Computed values

Calculations on CdHg3O4 (Pm) (+1% biaxial strain in the (010) plane) with PET-MAD-S 1.6+D3(BJ) (machine-learned potential) yield a softest optical mode frequency at q = 0 (negative if unstable) of 45.03 cm-1.

With r2SCAN, we obtain for AuCaRbS2 (Cmme, #67) an effective mass of electrons of 0.63 m₀.

Calculations on Ag2B2S3Se (C2, #5) with r2SCAN yield a mean atomic volume of 17 A^3/atom.

Calculations on Li2NaRbTe2 (P4mm, #99) with PBEsol yield an elastic constant C33 of 16.87 GPa, an elastic constant C44 of 6.09 GPa, a VRH Poisson's ratio of 0.269, a polycrystalline longitudinal sound velocity of 2.809 km s⁻¹, a transverse wave speed cT in a polycrystalline solid of 1.579 km s⁻¹ and a θD from the mean sound velocity of 169.5 K.

Calculations on GaInAu2O4 (P-6m2, #187) with PBEsol (remark: without LO-TO splitting) yield an ω_max(Γ) of 668 cm-1.

Calculations on SnAgNaMgS4 (I-4, #82) (+2.4% [001] uniaxial strain, lateral dimensions fixed) with r2SCAN (remark: without LO-TO splitting) yield an ω_max(Γ) of 339 cm-1.

With PET-OMAD-S+D3(BJ) (machine-learned potential), we obtain for BeTe (F-43m) (+1% biaxial strain in the (111) plane) an energy difference ΔE with respect to the unstrained lattice of 1.878 meV/atom and an average in-plane stress (tensile positive) of 1.410 GPa.

Calculations on CuYNa2I5Br (P1, #1) with HSE06 yield a softest optical mode frequency at q = 0 (negative if unstable) of 28.65 cm-1.

With r2SCAN, we obtain for Cd2HgAsI3 (Pm) an average distance d_avg from Cd to the 4 nearest atoms of 2.814 angstrom.

With r2SCAN, we obtain for Zn2MgSe3 (I-4m2, #119) (-1% isotropic strain within the (001) plane) a mean atomic volume of 24 A^3/atom.

Calculations on ordered Bi2Se0.5Te2.5 (R-3m, #166) with LDA yield a softest optical mode frequency at q = 0 (negative if unstable) of 20.37 cm-1.

Calculations on In3MgBa (I-4m2, #119) with r2SCAN yield a DOS near EF (about ±0.2 eV) of 0.310 states/eV per atom, a directionally averaged bare plasma frequency of 3.974 eV, an unscreened plasma energy in the basal plane of 4.417 eV, an intraband plasma frequency ωp (E ∥ c) of 2.893 eV, a ⟨ρλ⟩ (orientational average) of 24.05 10⁻¹⁶ Ω m² and a resistivity–mean free path product in the basal plane of 19.99 10⁻¹⁶ Ω m².

Calculations on NiRhP (F-43m, #216) with SOGGA yield a θD from the mean sound velocity of 420.1 K.

With r2SCAN, we obtain for LiAgTe (Pnma, #62) a directionally averaged hole effective mass (harmonic mean) of 0.469 m₀.

With PBEsol, we obtain for V3Zn6Al2Ga (C2/m) a mean atomic volume of 14 A^3/atom.

Calculations on ordered Cs0.75Rb0.25Br2 (Cm, #8) with PBEsol yield a transverse wave speed cT in a polycrystalline solid of 0.935 km s⁻¹ and a θD from the mean sound velocity of 89.17 K.

Calculations on LuAsO4 (P4/nbm, #125) with HSE06 yield a calculated band gap of 5.4 eV.

Calculations on TiBi2CaO6 (R3, #146) with r²SCAN+D3(BJ)-ATM yield an effective mass of electrons of 1.62 m₀.

Calculations on IrCu2Al (F-43m) with PBEsol yield a ΔEf of -0.3 eV/atom.

Calculations on InCu3Sb2 (I4/mmm, #139) with HSE06 yield a calculated band gap of 0.0 eV.

With TASK, we obtain for ZnTe (P63mc) (at 2 GPa) a calculated band gap of 2.7 eV. Experimentally, ZnTe (F-43m) at ambient pressure has a band gap of 2.26 eV (298 K).

Calculations on Sn2S3 (C2/m, #12) with r²SCAN+rVV10 yield a theoretical density of 4.612 g/cm³, an average nearest-neighbor distance ⟨dNN⟩ of 2.542 angstrom, an a-axis lattice constant of 15.58 angstrom, a unit cell dimension b of 3.781 angstrom, a c-axis length of 9.229 angstrom and a conventional unit cell angle β of 117.9 °. In the lab, Sn2S3 (ottemannite, Pnma) shows a density of 4.87 g/cm³ (synthetic).

Calculations on CrCuSe2 (R3m, #160) (at p = 5 GPa) with r²SCAN+rVV10 yield a DOS near EF (about ±0.2 eV) of 0.061 states/eV per atom, a spin polarization ratio near the Fermi energy of 83.56 % and a largest local magnetic moment (spin contribution) of 2.982 μ_B.

Calculations on Al3B2As5 (R3m) with r2SCAN (remark: without LO-TO splitting) yield an ω_max(Γ) of 639 cm-1.

With SCAN0, we obtain for Rb4SiCN4 (C2/m, #12) (in the unit cell of K4SiCN4) a calculated band gap of 3.6 eV.

Calculations on ThCaF6 (Fm-3m, #225) with HSE06 yield a calculated band gap of 8.9 eV.

Calculations on TaLiNaCsS4 (I-4, #82) with PBEsol yield a mean atomic volume of 27 A^3/atom.

Calculations on Pb2Zn4Se4TeS (Cm, #8) with PET-MAD-S 1.6 (machine-learned potential) (remark: without LO-TO splitting) yield an ω_max(Γ) of 326 cm-1.

With r2SCAN, we obtain for β-CuRbC2 a mean atomic volume of 25 A^3/atom. As measured, it has a volume of 24.47 Å³/atom (diffraction).

With PBEsol, we obtain for InHf2C (R3m, #160) a DOS near EF (about ±0.2 eV) of 0.246 states/eV per atom, a mean Fermi velocity ⟨vF⟩ of 6.191 10⁵ m/s, a directionally averaged bare plasma frequency of 3.910 eV, an unscreened plasma energy in the basal plane of 4.672 eV, an intraband plasma frequency ωp (E ∥ c) of 1.488 eV and a ⟨ρλ⟩ (orientational average) of 22.14 10⁻¹⁶ Ω m².

With Hartree-Fock, we obtain for AlCuCl4 (I-4, #82) a highest Gamma-point phonon wavenumber of the calculated cell of 511.3 cm-1.

Calculations on rock-salt HfC with MS2 yield a DOS near EF (about ±0.2 eV) of 0.130 states/eV per atom.